First-principles data

MACE-MPA-0 (machine-learned potential) run on WMoO4 [Cmmm] (remark: doubtful: it relaxed to a cell whose proportions differ from the given one's by over 8%; without LO-TO splitting) finished: ω_max(Γ) = 703 1/cm
GGA-PBEsol run on Na2HfMoO6 [R3], ε_[1-100] = +0.5%, uniaxial finished: mean transverse strain ε_trans = -0.129 %
GGA-PBEsol run on Pt3Zn3TlSn [Amm2] finished: mean density of states in a window of roughly ±0.2 eV centred on EF = 0.283 states/eV per atom
PBE+D3(BJ) run on ZrSnS4 [P2/m], pressurized to 0.5 GPa finished: distance from Zr to its farthest first-shell neighbor = 2.601 angstrom, change in cell volume = -1.463 %
HSE06@PBE run on cubic perovskite rubidium zinc fluoride, biaxially strained by +2% in the (110) plane, cell otherwise fixed finished: calculated energy band gap = 6.13 eV
GGA-PBEsol run on diamond-structure Pb [Fd-3m] finished: mean density of states in a window of roughly ±0.2 eV centred on EF = 0.276 states/eV per atom, average Fermi velocity = 8.245 10⁵ m/s, Hill-averaged shear modulus GH = 8.93 GPa, VRH Young's modulus = 24.41 GPa, elastic stiffness constant C11 = 37.11 GPa, elastic stiffness constant C12 = 27.42 GPa; vs observed: Pb (Fm-3m): Young's modulus = 16 GPa; Pb (fcc, Fm-3m): shear modulus = 5.5 GPa
RPBE run on NaCl-type lanthanum phosphide, +1.2% (001) biaxial strain (remark: without LO-TO splitting) finished: ω_max(Γ) = 170 1/cm
SevenNet-l3i5 (machine-learned potential) run on Na2Ba6BiSbO12 [R-3] finished: bulk elastic modulus = 77 GPa
PET-OMAD-S (machine-learned potential) run on Ruddlesden-Popper barium orthoplumbate finished: volume per atom = 17.6 Å³ per atom; vs observed: volume = 17.44 Å³/atom (diffraction)
GFN1-xTB (tight binding) run on Al3PAs2 [I-4m2] finished: elastic stiffness constant C44 = 41.25 GPa, Poisson's ratio (Hill) = 0.300, estimated Vickers hardness (empirical correlation) = 4.733 GPa, polycrystalline longitudinal elastic wave velocity vl = 5.714 km s⁻¹, transverse sound velocity vt of the polycrystalline aggregate = 3.052 km s⁻¹, elastic Debye temperature θD = 364.9 K
HSE06@PBE run on Na2HCl [R-3m], +1% (10-10) biaxial strain finished: calculated energy band gap = 4.94 eV
r²SCAN run on Pb3ZrPtSe7 [I4mm] (remark: doubtful: it includes the strain energy of another functional's geometry) finished: enthalpy of formation = -0.53 eV per atom
PET-MAD-S 1.6+D3(BJ) (machine-learned potential) run on S [P3221], +3% uniaxial strain along [1-100] finished: min. optical phonon freq. at Γ (imag. as negative) = 114.4 1/cm
rSCAN run on La2AlRuO6 [R-3] (remark: doubtful: it includes the strain energy of another functional's geometry) finished: enthalpy of formation = -3.04 eV per atom
GGA-PBEsol run on YScGa2N4 [I-4] finished: CBM effective mass = 0.54 mₑ
r²SCAN run on ZnSiO3 [Pnma] finished: CBM effective mass = 0.33 mₑ